Computed values

We ran PET-OMat-S (machine-learned potential) on Mg2AuIn (Cmmm, #65) and found that its formation energy per atom is -0.31 eV per atom.

We ran PBE0 on spinel CdIn2O4 (+0.5% uniaxial deformation along [001]) and found that its V/N is 13.9 Å^3/atom. When unstrained CdIn2O4 (Fd-3m) is measured, the volume is 13.75 Å³/atom (diffraction).

We ran PBEsol on K2SrPb2Se4 (C2/m) (remark: without LO-TO splitting) and found that its highest optical phonon frequency at Γ is 177 cm-1.

We ran HSE06 on YRh2B2 (Fddd, #70) (at the lattice parameters of CaRh2B2) and found that its N(E) within ~0.2 eV of E_F is 0.310 states/eV per atom.

When SrSnSO6 (P312, #149) is calculated with vdW-DF2, the harmonic mean of the directional hole effective masses is 4.520 m₀, the G_VRH is 46.89 GPa, the Young's modulus (Voigt–Reuss–Hill average) is 121.0 GPa, the c11 is 213.9 GPa and the c12 is 102.8 GPa.

We ran PBEsol on PbLaO2F (P21/m) and found that its lowest zone-center optical phonon frequency (negative if imaginary) is 57.78 cm-1, its mean electronic dielectric constant ε_∞ is 4.211 and its zero-frequency electronic refractive index (directional average) is 2.052.

We ran MACE-MPA-0 (machine-learned potential) on ordered Ga0.2Al0.8P0.6As0.4 (R3m, #160) and found that its G_VRH is 40.64 GPa, its Young's modulus (Voigt–Reuss–Hill average) is 105.5 GPa, its c11 is 151.5 GPa, its c12 is 60.93 GPa, its c13 is 49.36 GPa and its c33 is 159.4 GPa.

We ran r2SCAN on MoRuIrO6 (P3m1, #156) (+0.5% (0001) biaxial strain) and found that its V/N is 9.7 Å^3/atom.

We ran HSE06 on ordered AgIn0.5Ga0.5SeTe (C2, #5) ((001)-plane biaxial strain: +3%, cell clamped out of plane) and found that its calculated E_g (direct) is 0.982 eV, its elastic strain energy is 15.45 meV/atom and its mean biaxial stress (tension positive) is 2.593 GPa.

We ran PBEsol on Ba2MgS3 (P-3m1) and found that its incompressibility is 53 GPa.

When HfZr2Co3Zn3In3 (Imm2, #44) ((001)-plane biaxial strain: +1.5%, cell clamped out of plane) is calculated with HSEsol, the elastic strain energy is 6.579 meV/atom and the mean biaxial stress (tension positive) is 4.341 GPa.

When AuBiOTe (Cmme) is calculated with HSE06, the maximum distance from O to its first-shell neighbors is 2.365 Å.